Task: estimate the PET-OMAD-S (machine-learned potential) result for HfV2C2 (hafnium vanadium carbide) (#166) (uniaxial strain ε = -1.5% along [11-20]).
Answer: V/N 11.2 Å^3/atom

Task: estimate the HSE06 hybrid DFT result for MgPb3S4 (magnesium lead sulfide) (#12) (under biaxial strain of +2% in the (001) plane).
Answer: V/N 25.1 Å^3/atom

Task: estimate the DFT (PBEsol) result for intermetallic Co4Pt5In (#123).
Answer: V/N 13.8 Å^3/atom

Q: What does HSE06 hybrid DFT give for Na2CO3 (P63/mmc) (-1.5% biaxial strain in the (0001) plane)?
A: The V/N is 12.2 Å^3/atom.
Measurements on unstrained Na2CO3 (C2/m) find a volume of 11.52 Å³/atom (diffraction).

Q: What does HSE06 hybrid DFT give for NaHSe (#11)?
A: The V/N is 19.7 Å^3/atom.

Task: estimate the PET-OMat-S (machine-learned potential) result for TiMo4Al (C2/m).
Answer: V/N 15.7 Å^3/atom

Q: What does DFT (PBEsol) give for Sn4GeSi7 (#156)?
A: The V/N is 24.5 Å^3/atom.

Q: What does r2SCAN meta-GGA give for intermetallic Hf5Cd3 (#123)?
A: The V/N is 21.3 Å^3/atom.

Task: estimate the rev-vdW-DF2 result for Ti3Te2Se (#12).
Answer: V/N 21.3 Å^3/atom

Q: What does r2SCAN meta-GGA give for intermetallic W2Mo2Ni (#1) (under biaxial strain of -1.5% in the (001) plane)?
A: The V/N is 14.8 Å^3/atom.

Task: estimate the DFT (PBEsol) result for SnNb2O6 (C2/c) (+1.5% biaxial strain in the (001) plane).
Answer: V/N 13.0 Å^3/atom
Experiment gives unstrained SnNb2O6 (C2/c) a volume of 12.87 Å³/atom (diffraction).

Task: estimate the SevenNet-l3i5 (machine-learned potential) result for HfTa2SiC4 (#160).
Answer: V/N 11.0 Å^3/atom

Q: What does DFT (PBEsol) give for intermetallic RuBi2 (#12)?
A: The V/N is 24.7 Å^3/atom.

Q: What does DFT (PBEsol) give for SrSnO3 (Imma) (+2% biaxial strain in the (100) plane)?
A: The V/N is 13.7 Å^3/atom.
In experiments on unstrained SrSnO3 (Pnma), the volume is 13.07 Å³/atom (diffraction).

Task: estimate the SevenNet-l3i5 (machine-learned potential) result for intermetallic Mg2Cu2Ga3 (#12).
Answer: V/N 16.6 Å^3/atom

Q: What does MACE-MPA-0 (machine-learned potential) give for intermetallic Fe5Zn (#65)?
A: The V/N is 12.1 Å^3/atom.